Computed values

tetragonal Mg2Sc2Cd3Zn [P-4m2] / rev-vdW-DF2 / density of states within about 0.2 eV of the Fermi level: 0.386 states/eV per atom
W2B [I4/mcm] / PET-OMat-S (machine-learned potential) / volume: 12 Å³ per atom; vs measured: volume = 12.26 Å³/atom (diffraction)
monoclinic InAsS3 [C2/m] / r²SCAN+D3(BJ) / mean distance from the As site to its 5 nearest neighbours: 2.549 Å
Mn2As [P4/nmm], +1% uniaxial strain along [100] / PBEsol / magnetic moment: 1.6 μB per atom
rhombohedral NaKO [R3m] / MACE-MPA-0 (machine-learned potential) / lowest optical phonon at the zone centre (negative if imaginary): 161.8 cm⁻¹
cubic Ca3CdO4 [Pm-3m] / vdW-DF / longitudinal speed of sound in a polycrystal: 6.837 km/s / transverse speed of sound in a polycrystal: 4.036 km/s / elastic Debye temperature: 546.0 K
monoclinic NiTa2O6 [C2/m] / PBEsol+DMFT / largest lasting moment of a d shell in the paramagnet: 1.886 μB / largest instantaneous moment of a d shell: 1.921 μB
monoclinic YSc3O8 [Cm], biaxial ε∥ = -0.8%, (010) plane / r²SCAN0 / calculated band gap: 6.5 eV
orthorhombic Li2Ge [Cmcm] / LDA / formation energy: -0.4 eV per atom
trigonal HfZr2S3Se3 [P3m1] / MN12-SX / calculated band gap: 1.5 eV
tetragonal BeHgSn2As4 [I-42m] / ωB97X / calculated band gap: 4.3 eV
tetragonal AuInS2 [P4_2/m] / DD-RSH-CAM / calculated band gap: 4.5 eV
orthorhombic AlBNP [Pmm2], biaxial ε∥ = -1%, (010) plane / HSE06 (remark: without LO-TO splitting) / highest zone-center phonon: 848 cm⁻¹
ScBS3 [R-3c] / PET-MAD-S 1.6 (machine-learned potential) / lowest optical phonon at the zone centre (negative if imaginary): 89.77 cm⁻¹ / mean lattice thermal conductivity at 300 K: 5.470 W/(m K) / lattice thermal conductivity across the c axis at 300 K: 5.379 W/(m K) / lattice thermal conductivity along the c axis at 300 K: 5.652 W/(m K) / mean lattice thermal conductivity at 300 K with a single isotope of each element: 5.546 W/(m K)
CaMgC3 [Pmn21] / r²SCAN / static dielectric constant: 12
orthorhombic LiGeNO [Pmmn] / PBEsol / lowest optical phonon at the zone centre (negative if imaginary): 182.7 cm⁻¹
tetragonal La5Ag [P4/mmm] / HSE06 / volume: 35 Å³ per atom
CrRu2Ga [Fm-3m] / TM / volume: 13 Å³ per atom
tetragonal SrAlLaIn [P4mm] / r²SCAN / density: 4.985 g/cm³ / mean distance to the nearest neighbour: 3.374 Å / lattice constant a: 3.915 Å / lattice constant c: 8.006 Å / mean distance from the Al site to its 14 nearest neighbours: 3.619 Å
orthorhombic Cd2HgSeTe2 [Imm2] / r²SCAN (remark: without LO-TO splitting) / highest zone-center phonon: 165 cm⁻¹
tetragonal Rh2NiInB [P4/mmm] / OFR2 / calculated band gap: 0.0 eV
tetragonal MgTi2Ir3 [P4/mmm] / SevenNet-l3i5 (machine-learned potential) / elastic constant C44: 81.87 GPa / Poisson's ratio (Hill average): 0.352 / longitudinal speed of sound in a polycrystal: 4.620 km/s / transverse speed of sound in a polycrystal: 2.205 km/s / elastic Debye temperature: 296.7 K
rhombohedral Ga5As4Sb [R3m], P = 3 GPa / r²SCAN / change in volume: -4.001 %
tetragonal Sr2In2O5 [I-42m], keeping the Ba2In2O5 lattice / HSE06 / calculated smallest direct gap: 2.915 eV
Mg2IrCu3 [R-3m] / PBEsol / resistivity times mean free path, ρλ (in the basal plane): 11.47 10⁻¹⁶ Ω m² / resistivity times mean free path, ρλ (along c): 13.96 10⁻¹⁶ Ω m² / Poisson's ratio (Hill average): 0.316 / longitudinal speed of sound in a polycrystal: 4.970 km/s / transverse speed of sound in a polycrystal: 2.579 km/s / elastic Debye temperature: 353.7 K
monoclinic Cd4Zn2SeS3Te2 [C2], biaxial ε∥ = -4.5%, (001) plane / HSE06 / longest distance from Se to its first shell of neighbours: 2.627 Å / strain normal to the (001) plane: 5.506 %
orthorhombic SnSiGe2 [Pmm2], -1.6% uniaxial deformation along [100] / TPSS / energy relative to the unstrained cell: 1.652 meV/atom / uniaxial stress, positive in tension: -1.481 GPa
trigonal Nb4V2CN5 [P3m1] / mBEEF / density of states within about 0.4 eV of the Fermi level: 0.334 states/eV per atom
orthorhombic Cs4Ag2PAs [Amm2] / r²SCAN+D4 (remark: doubtful: it includes the strain energy of another functional's geometry) / formation energy: -0.4 eV per atom
tetragonal MgNbCo2 [P4/mmm], keeping the MgNbPt2 lattice / r²SCAN+SOC / density of states within about 0.2 eV of the Fermi level: 0.867 states/eV per atom
orthorhombic IrRuPt2O8 [Immm] / PBEsol (remark: doubtful) / formation energy: -0.8 eV per atom
cubic TaCo [Pm-3m], keeping the VCo lattice / HSE06 (remark: without LO-TO splitting) / highest zone-center phonon: 276 cm⁻¹